First-principles data

[HSE06] MnPt8 intermetallic in I4/mmm, under +6.75% shear between [100] and [001] (remark: doubtful): strain energy per atom = 26.69 meV per atom, shearing stress (τ) = 8.291 GPa
[HISS] Na2BaSrP2 in P-4m2: calculated direct band gap = 2.349 eV, m_h* (harmonic average over directions) = 1.149 m_0, Hill-averaged shear modulus G_H = 15.89 GPa, Young's modulus (Voigt–Reuss–Hill average) = 41.14 GPa, C11 = 54.75 GPa, C12 = 28.39 GPa
[SCAN] sodium lanthanum gold phosphide NaLaAuP in F-43m: calculated energy gap = 0.59 eV
[PET-OMAD-S (machine-learned potential)] Cd3Pt4Al intermetallic in I4/mmm: V/N = 16.1 Å^3/atom
[r²SCAN+D4] Rb2Ca2SbBi in P4mm: static dielectric constant κ = 10.6
[PBEsol] barium strontium oxide BaSr2O3 in Cmcm: Hill-averaged shear modulus G_H = 39.84 GPa, Young's modulus (Voigt–Reuss–Hill average) = 103.0 GPa, highest Γ-point phonon frequency of the simulation cell = 457.5 cm^-1, E_mix (ref. BaO and SrO, both P63/mmc) = 16.11 meV per atom, ν_VRH = 0.293, polycrystalline P-wave velocity = 4.904 km/s
[PET-OMat-S (machine-learned potential)] Zn5SeTe4 in R3m (remark: without LO-TO splitting): highest phonon wavenumber at q = 0 (without LO–TO splitting) = 210 cm^-1
[HSE06] chalcopyrite beryllium silicon nitride, under biaxial strain of -0.75% in the (100) plane: calculated energy gap = 4.82 eV
[HSE06] double perovskite strontium aluminum tantalate in Fm-3m, +2.4% strain along [001], no Poisson relaxation: calculated direct band gap = 5.162 eV, strain energy per atom = 6.123 meV per atom, applied uniaxial stress (σ > 0 for tension) = 6.607 GPa
[AM05] CrB-type VB in Cmcm (remark: without LO-TO splitting): highest phonon wavenumber at q = 0 (without LO–TO splitting) = 813 cm^-1
[HSE06] Cu2SnGeAs4 in I-4: V/N = 22.7 Å^3/atom
[EAM (force field)] NiCu4 intermetallic in I4/m: V/N = 11.7 Å^3/atom
[PBEsol] SrHN in I4mm: electron effective mass = 0.29 m_0
[PBEsol] tin silicide SnSi7 in Amm2, uniaxial [001] strain of +2.25%: strain energy per atom = 3.438 meV per atom, applied uniaxial stress (σ > 0 for tension) = 2.290 GPa
[r²SCAN+rVV10] Y2Zn4Al3Ga intermetallic in C222: electronic DOS in a window of about ±0.4 eV centered on the Fermi energy = 0.244 states/eV per atom, E_mix (ref. YZn2Ga2 and YZn2Al2, both I4/mmm) = -0.597 meV per atom
[HSE06] RhIn intermetallic in P2_13: V/N = 16.9 Å^3/atom [measured: RhIn (Pm-3m): volume 16.32 Å³/atom (diffraction)]
[EAM (force field)] Ag3Al intermetallic in R-3m: V/N = 16.8 Å^3/atom
[PET-MAD-S 1.6 (machine-learned potential)] Cs2HgIBr3 in Immm: incompressibility = 12 GPa
[PET-OMAD-S (machine-learned potential)] RbSbO2 in C2/c: incompressibility = 23 GPa
[r²SCAN] yttrium tin telluride Y2SnTe4 in C2/m: ΔH_f = -1.25 eV per atom
[r²SCAN] Ba2CrSbSO5 in I4mm: lowest optical-branch frequency at the BZ center (negative for an imaginary mode) = -70.83 cm^-1
[SevenNet-0 (machine-learned potential)] tantalum rhodium boride TaRh2B4 in Immm (remark: doubtful: it relaxed to a cell whose proportions differ from the given one's by over 8%): lowest optical-branch frequency at the BZ center (negative for an imaginary mode) = -165.3 cm^-1
[SevenNet-l3i5+D3(BJ) (machine-learned potential)] InAlO3 in Cmc21: Hill-averaged shear modulus G_H = 38.56 GPa, Young's modulus (Voigt–Reuss–Hill average) = 96.28 GPa, ν_VRH = 0.248
[RPA@r²SCAN] AuAsO4 in I-4: ΔH_f = -0.76 eV per atom
[HSE06+D3(BJ)] vanadium(IV) sulfide in R3m: max. atomic spin moment m_s = 1.021 Bohr magnetons
[PBEsol on HSE06 bands with spin–orbit coupling] cubic indium(III) nitride, uniaxial [110] strain of +2% (remark: doubtful): direction-averaged hole drift mobility at room temperature = 149.6 cm² V⁻¹ s⁻¹, hole mobility along the stress direction at room temperature = 102.9 cm² V⁻¹ s⁻¹, μ_p (⊥ stress, avg., 300 K) = 172.9 cm² V⁻¹ s⁻¹ [measured: unstrained InN (wurtzite, P63mc): hole mobility 30 cm²/(V s) (300 K)]
[r²SCAN] Sc4PAsBi2 in P2/m (remark: without LO-TO splitting): highest phonon wavenumber at q = 0 (without LO–TO splitting) = 280 cm^-1
[OFR2] Mo4Cr intermetallic in I4/m: electronic DOS in a window of about ±0.2 eV centered on the Fermi energy = 0.669 states/eV per atom
[PBEsol] Pt4Ag6LiAu intermetallic in I4/mmm: C44 = 62.46 GPa, ν_VRH = 0.365, polycrystalline P-wave velocity = 3.865 km/s, polycrystalline transverse sound velocity = 1.781 km/s, θ_D^el = 238.5 K
[r²SCAN+D3(BJ)] wolframite-type scandium orthotantalate, uniaxial [100] strain of +1%: static dielectric constant κ = 21.9
[vdW-DF3-opt2] molybdenum(IV) telluride in P-6m2: V/N = 27.9 Å^3/atom [measured: MoTe2 (P63/mmc): volume 24.96 Å³/atom (diffraction)]
[r²SCAN] barium indium phosphide BaIn2P2 in R-3m: a = 4.201 Å, cell parameter along the c axis = 27.60 Å, theoretical density = 5.066 g cm⁻³, average nearest-neighbor distance ⟨d_NN⟩ = 2.771 Å